{"compound": "BaCo10As6", "space_group": "#62", "method": "r²SCAN", "V/N [Å³ per atom]": 14.7, "experiment": "volume = 14.82 Å³/atom (diffraction)"}
{"compound": "Zr6Ni15Si7", "space_group": "#160", "system": "no spin", "method": "r²SCAN", "V/N [Å³ per atom]": 13.1}
{"compound": "tetragonal thallium monosulfide", "space_group": "#140", "method": "r2SCAN+rVV10", "V/N [Å³ per atom]": 25.8, "experiment": "volume = 25.76 Å³/atom (diffraction)"}
{"compound": "Hf3Zr9O23", "space_group": "P1", "method": "r²SCAN", "V/N [Å³ per atom]": 12.0}
{"compound": "Mo5ReAsTe7", "space_group": "#2", "method": "r²SCAN", "V/N [Å³ per atom]": 25.8}
{"compound": "ZrSi2O6", "space_group": "#162", "method": "r²SCAN", "V/N [Å³ per atom]": 9.4}
{"compound": "TiSn2O6", "space_group": "#60", "method": "r2SCAN+rVV10", "V/N [Å³ per atom]": 11.2}
{"compound": "HgGa2S3Cl2", "space_group": "Amm2", "method": "r2SCAN+rVV10", "V/N [Å³ per atom]": 23.4}
{"compound": "NaV6S8", "space_group": "#3", "method": "r²SCAN", "V/N [Å³ per atom]": 17.6}
{"compound": "Ba6SrO7", "space_group": "R-3", "method": "r²SCAN", "V/N [Å³ per atom]": 20.7}
{"compound": "CsPt5Ga8", "space_group": "P4/mmm", "method": "r²SCAN", "V/N [Å³ per atom]": 20.5}
{"compound": "MoO(SO4)", "space_group": "P4/n", "method": "r²SCAN", "V/N [Å³ per atom]": 11.4}
{"compound": "Mg10V2O13", "space_group": "#2", "method": "r²SCAN", "V/N [Å³ per atom]": 9.6}
{"compound": "Ba2Gd5Sb3Te4", "space_group": "I4/mmm", "method": "r²SCAN", "V/N [Å³ per atom]": 34.0}
{"compound": "BaLa3Ac2Sb2Te4", "space_group": "#123", "method": "r2SCAN+rVV10", "V/N [Å³ per atom]": 36.7}
{"compound": "Mo3ReC2", "space_group": "#187", "method": "r²SCAN", "V/N [Å³ per atom]": 12.0}
{"compound": "VWO5", "space_group": "#2", "method": "r2SCAN+U", "V/N [Å³ per atom]": 12.9}
{"compound": "La12CuMg5Pt5TaO36", "space_group": "#2", "method": "r²SCAN", "V/N [Å³ per atom]": 12.6}
{"compound": "CsTaW3Te2S6", "space_group": "#194", "method": "r2SCAN+rVV10", "V/N [Å³ per atom]": 25.7}
{"compound": "ZnAlPS", "space_group": "#31", "method": "r²SCAN", "V/N [Å³ per atom]": 20.1}
{"compound": "MoSi2N4", "space_group": "#194", "method": "r²SCAN", "V/N [Å³ per atom]": 10.4}
{"compound": "Pt2B", "space_group": "#63", "method": "r2SCAN+rVV10", "V/N [Å³ per atom]": 12.6}
{"compound": "Hf3PbC2Bi", "space_group": "#10", "method": "r²SCAN", "V/N [Å³ per atom]": 19.7}
{"compound": "RuSi31", "space_group": "I-43m", "method": "r²SCAN", "V/N [Å³ per atom]": 20.1}
{"compound": "AlAs (aluminum arsenide)", "space_group": "#55", "method": "r²SCAN", "V/N [Å³ per atom]": 23.3, "experiment": "AlAs (F-43m): volume = 22.67 Å³/atom (diffraction)"}
{"compound": "Ti3Os2Ir2Si", "space_group": "#224", "method": "r²SCAN", "V/N [Å³ per atom]": 14.2}
{"compound": "NaPbIrI6", "space_group": "P312", "method": "r²SCAN", "V/N [Å³ per atom]": 41.6}
{"compound": "Co7RhAs16O48", "space_group": "C2/m", "method": "r2SCAN+U", "V/N [Å³ per atom]": 10.0}
{"compound": "ZnAl2As2Te", "space_group": "C2221", "method": "r²SCAN", "V/N [Å³ per atom]": 24.7}
{"compound": "NaTi6O12", "space_group": "#12", "system": "no spin", "method": "r²SCAN", "V/N [Å³ per atom]": 12.0}
{"compound": "Mg3Te2Se", "space_group": "#9", "method": "r2SCAN+rVV10", "V/N [Å³ per atom]": 30.7}
{"compound": "CuBeO2", "space_group": "P42/mmc", "method": "r2SCAN+U", "V/N [Å³ per atom]": 8.7}